Computed values

PTe2TiZr (C2/m, monoclinic) by PBE+D3(BJ) -> formation energy -1.03 eV per atom
AlAsGa2Sb2 (Cm, monoclinic) by PET-OMAD-S (machine-learned potential) -> shear modulus (Hill average) 29.89 GPa, Young's modulus (Hill average) 75.69 GPa, highest zone-centre vibration of the computed cell 327.9 cm⁻¹, energy of mixing from Ga2AlSb3 and Ga2AlAs3 in the Cm structure 12.43 meV/atom
WMo2S3Se3 (Cm), P substituting for S (site 2 of 3), 16.7% P by PBE+D3(BJ) -> lattice constant a 12.20 Å, lattice constant b 3.238 Å, lattice constant c 9.623 Å, mean distance from the doped site to its 3 nearest neighbours 2.428 Å, change in volume per atom -1.862 %
RhCoAl2 (P4/mmm) by WC (remark: doubtful: it includes the strain energy of another functional's geometry) -> formation energy -0.83 eV per atom
CPbSSi (R3m, rhombohedral), free-standing 2D crystal, 1 layer by PBE+D3(BJ) -> hole mass (harmonic mean over directions) 0.451 m_e
Al2AsEuGa(11-20) slab (P3m1, trigonal), 4.2 Å film by DFT-PBEsol -> theoretical band gap 0.00 eV
BrClLi2 (P4/mmm, tetragonal), neutral interstitial Li, 32-atom cell by HSE06@PBE -> theoretical widest gap near the Fermi level 4.920 eV, theoretical gap between filled and empty levels 1.302 eV, net spin moment of the cell 1 μB, largest spin moment on one atom 0.058 μB
H3NO6Sr2 (P-62m, hexagonal) by DFT-PBE -> density 3.424 g/cm³, mean distance to the nearest neighbour 1.353 Å, lattice constant a 6.700 Å, lattice constant c 3.596 Å, mean distance from Sr to its 15 nearest neighbours 2.804 Å; vs measured: a = 6.604, c = 3.558 Å (single crystal, single-crystal X-ray diffraction)
CsCl-type AlRu(110) slab, 4.2 Å film by DFT-PBE -> work function 4.70 eV
LiBeAs (P4/nmm), (100) surface, 7.5 Å film by DFT-PBE -> theoretical band gap 1.29 eV
rock-salt LaSb(001) slab (Fm-3m, cubic), 13.1 Å film by DFT-PBE -> work function 3.76 eV
B2FeNi(010) slab (Amm2, orthorhombic), 5.8 Å film by DFT-PBE -> mean distance to the nearest neighbour 1.917 Å, distance between the film's outermost nuclei 4.263 Å, shortest distance between two atoms 1.731 Å
AlGaO3(11-20) slab (R3c, rhombohedral), 7.3 Å film by DFT-PBEsol -> surface energy 1.79 J/m²
B2Rb2S5Se (P21, monoclinic) by DFT-PBEsol -> formation energy -0.74 eV per atom
L10 CuNi by DFT (r2SCAN) -> volume 10.9 Å³ per atom
SiO2 (C2221), (110) surface, 8.8 Å film by DFT (r2SCAN) -> ionization energy 7.33 eV; vs measured: SiO2 (amorphous): ionisation energy 9.4 eV